Computed values

| formula | symmetry | experimental value | method | result |
|---|---|---|---|---|
| cubic ordered In0.75Al0.25Sb | P-43m | - | hybrid DFT (HSE06) | calculated smallest direct gap 0.84 eV; calculated Eg^SOC 0.60 eV |
| rhombohedral La4 O12 Ti3 | R-3 | band gap = 3.9 eV (powder, diffuse reflectance) | hybrid DFT (HSE06) | calculated smallest direct gap 4.57 eV |
| orthorhombic Ga1 K2 O5 Rb1 | Cmc2_1 | - | hybrid DFT (HSE06) | calculated smallest direct gap 4.34 eV; calculated Eg^SOC 4.28 eV |
| orthorhombic Br4 Na2 Sr1 | Pbam | - | DFT (r2SCAN) | calculated smallest direct gap 4.77 eV |
| trigonal indium orthoarsenate (InAsO4) | P3_121 | - | hybrid DFT (HSE06) | calculated smallest direct gap 4.60 eV; calculated Eg^SOC 4.48 eV; density ρ 4.35 g cm⁻³; energy relative to competing phases 64 meV/atom |
| CaFeTi(PO4)3 | R3c | - | hybrid DFT (HSE06) | calculated smallest direct gap 4.07 eV; density ρ 3.10 g cm⁻³; energy relative to competing phases -5 meV/atom |
| stishovite (silicon(IV) oxide) | P4_2/mnm | optical gap = 8.75 eV (single crystal, 290 K, optical absorption threshold), density = 4.291 g/cm³ (stishovite, 296 K, X-ray diffraction) | r2SCAN0 | calculated smallest direct gap 9.49 eV; density ρ 4.36 g cm⁻³; energy relative to competing phases 136 meV/atom |
| Mg2GeO4 | Fd-3m | density = 4.389 g/cm³ (spinel, single crystal, 298 K); Mg2GeO4 (spinel, Fd-3m): optical gap = 5.1 eV (film, spectroscopic ellipsometry) | hybrid DFT (HSE06) | calculated smallest direct gap 5.25 eV; density ρ 4.39 g cm⁻³ |
| MgSiN2 | R-3m | MgSiN2 (Pna21): smallest direct gap = 6.35 eV (film, optical transmittance) | hybrid DFT (HSE06) | calculated smallest direct gap 6.73 eV |
| cubic Ba2 Cr1 Mg1 O6 | Fm-3m | - | r2SCAN+U | calculated smallest direct gap 0.76 eV |
| monoclinic Al1 Ca1 Cr1 O4 | P2_1/m | - | hybrid DFT (HSE06) | calculated smallest direct gap 4.45 eV |
| triclinic La3 Mo6 O24 Pb1 | P1 | - | r2SCANh | calculated smallest direct gap 2.16 eV; calculated Eg^SOC 2.14 eV |
| monoclinic thorium tritelluride (ThTe3) | P2_1/m | - | r2SCAN+rVV10 | calculated smallest direct gap 0.78 eV |
| K3TlSe2 | I-42d | - | hybrid DFT (HSE06) | calculated smallest direct gap 2.47 eV; density ρ 3.52 g cm⁻³; energy relative to competing phases 34 meV/atom |
| Mg2SnP2Te | I-4m2 | - | hybrid DFT (HSE06) | calculated smallest direct gap 1.51 eV; calculated Eg^SOC 1.33 eV |
| TlTc2O8 | P-1 | - | hybrid DFT (HSE06) | calculated smallest direct gap 2.96 eV; calculated Eg^SOC 2.81 eV |
| monoclinic Cu1 Ge1 P3 Si1 | Cm | - | hybrid DFT (HSE06) | calculated smallest direct gap 0.43 eV; calculated Eg^SOC 0.37 eV |
| tetragonal Be1 P4 Zn1 | P4_1 | - | hybrid DFT (HSE06) | calculated smallest direct gap 2.17 eV |
| TlGaO2 | I-42d | - | hybrid DFT (HSE06) | calculated smallest direct gap 3.47 eV |
| orthorhombic Be2 O3 Zn1 | Cmc2_1 | - | HSEsol | calculated smallest direct gap 5.84 eV; density ρ 4.54 g cm⁻³; energy relative to competing phases 21 meV/atom |
| tetragonal Cs4 Ge9 | I4mm | - | hybrid DFT (HSE06) | calculated smallest direct gap 2.38 eV; calculated Eg^SOC 2.01 eV; density ρ 4.03 g cm⁻³; energy relative to competing phases -25 meV/atom |
| kesterite Cu2ZnSiTe4 | - | Cu2ZnSiTe4 (stannite, I-42m): band gap = 1.47 eV (300 K, direct); Cu2ZnSiTe4 (tetragonal, I-42m): band gap = 1.47 eV | hybrid DFT (HSE06) | calculated smallest direct gap 1.45 eV; calculated Eg^SOC 1.05 eV |
| orthorhombic Cs3 N8 Si2 W2 | Pmm2 | - | DFT (r2SCAN) | calculated smallest direct gap 1.86 eV |
| AgZn2AlSe4 | I-4 | - | HSE06+D3 | calculated smallest direct gap 2.22 eV; calculated Eg^SOC 2.12 eV; density ρ 5.27 g cm⁻³; energy relative to competing phases 20 meV/atom |
| tetragonal K4 Nb20 O55 W1 | P4/m | - | hybrid DFT (HSE06) | calculated smallest direct gap 2.79 eV |
| rhombohedral scandium zirconate (Sc4Zr3O12) | R-3 | - | hybrid DFT (HSE06) | calculated smallest direct gap 5.51 eV; density ρ 4.86 g cm⁻³; energy relative to competing phases 21 meV/atom |
| trigonal Ac2 O1 Sn1 | P3_121 | - | hybrid DFT (HSE06) | calculated smallest direct gap 0.41 eV |
| Sc4InN5 | I4/m | - | DFT (r2SCAN) | calculated smallest direct gap 1.84 eV |
| BaCaLuHO3 | Pnma | - | hybrid DFT (HSE06) | calculated smallest direct gap 4.75 eV; calculated Eg^SOC 4.72 eV |
| orthorhombic Na2 O6 Te1 Zn2 | C222_1 | - | hybrid DFT (HSE06) | calculated smallest direct gap 4.04 eV |
| trigonal Cs1 P3 Th2 | P-3m1 | - | r2SCAN+rVV10 | calculated smallest direct gap 1.10 eV |
| rhombohedral Ca4 Cl2 Sb2 Se3 | R-3m | - | hybrid DFT (HSE06) | calculated smallest direct gap 2.21 eV; calculated Eg^SOC 1.55 eV |